First-principles data

formula & symmetry & functional & result & experiment \\
\hline
CuAu-ordered GaAs$_{0.5}$P$_{0.5}$ & - & hybrid DFT (HSE06) & theoretical minimum vertical gap between the valence and conduction bands 1.90 eV; calculated density 4.71 g/cm³; energy relative to competing phases 9 meV per atom & GaAs0.5P0.5 (alloy, F-43m): smallest direct gap = 2.04 eV (polycrystal, 1e+17 carriers per cm³, 300 K, electroreflectance) \\
breyite (CaO$_3$Si) & No. 2 & hybrid DFT (HSE06) & theoretical minimum vertical gap between the valence and conduction bands 6.65 eV & - \\
InS & Pnnm & hybrid DFT (HSE06) & theoretical minimum vertical gap between the valence and conduction bands 2.54 eV & smallest direct gap = 2.58 eV (orthorhombic, single crystal, 10 K, optical absorption) \\
CrO$_7$P$_2$ & No. 2 & r2SCAN+U & theoretical minimum vertical gap between the valence and conduction bands 0.45 eV & - \\
Sc2TeO6 & P42/mnm & hybrid DFT (HSE06) & theoretical minimum vertical gap between the valence and conduction bands 4.35 eV & - \\
BaMo$_2$O$_{12}$P$_2$ & No. 14 & hybrid DFT (HSE06) & theoretical minimum vertical gap between the valence and conduction bands 4.55 eV & - \\
double perovskite La$_2$NaO$_6$Ta & - & hybrid DFT (HSE06) & theoretical minimum vertical gap between the valence and conduction bands 5.86 eV & - \\